DFT results

Within PBE+D3(BJ), orthorhombic Li2PbSiO4 (#47) is found to have a density of states within about 0.2 eV of the Fermi level of 0.077 states/eV per atom.
Within PET-OMat-S (machine-learned potential), L12 ScIr3 (Pm-3m) is found to have a longitudinal speed of sound in a polycrystal of 4.631 km/s, a transverse speed of sound in a polycrystal of 2.512 km/s and an elastic Debye temperature of 335.7 K.
chalcopyrite beryllium silicon nitride (under uniaxial strain of -1.2% in the [001] direction) was studied in PBE0@PBE, where its theoretical smallest direct gap equals 5.364 eV.
Within r2SCAN, orthorhombic BiSb3Se2Te4 (#44) is found to have a volume of 30.7 Å³ per atom.
CaAgCoAs2 (I-4m2) was studied in r2SCAN (remark: doubtful: it includes the strain energy of another functional's geometry), where its formation energy equals -0.38 eV per atom.
tetragonal PbAlS2F (#123) (shear strain of +6.75% between the [001] and [100] directions) was studied in PET-MAD-S 1.6 (machine-learned potential), where its lowest optical phonon at the zone centre (negative if imaginary) equals -49.52 cm⁻¹.
Within PBE+U, rhombohedral Li4SbNi3O8 (#166) is found to have a lattice constant a of 5.981 Å and a lattice constant c of 14.61 Å.
Within PBEsol, L10 TiGa ((001) plane strained biaxially by +2.4%) (remark: without LO-TO splitting) is found to have a highest zone-center phonon frequency of 266 cm⁻¹.
Ag2GaAlO4 (P-6m2) was studied in PBE, where its lattice constant a equals 2.976 Å, its lattice constant c equals 24.93 Å, its density equals 6.535 g/cm³ and its mean distance to the nearest neighbour equals 2.019 Å.
Within rev-vdW-DF2, gamma-copper monobromide ((001) plane strained biaxially by +3%) is found to have a volume of 23.2 Å³ per atom. Experimentally, unstrained CuBr (F-43m) has a volume of 23.09 Å³/atom (diffraction).
Within MACE-MPA-0 (machine-learned potential), orthorhombic Cd2InP (#63) (remark: without LO-TO splitting) is found to have a highest zone-center phonon frequency of 235 cm⁻¹.
monoclinic HfZrTa2Te8 (#10) was studied in r2SCAN+rVV10, where its theoretical band gap equals 0.00 eV.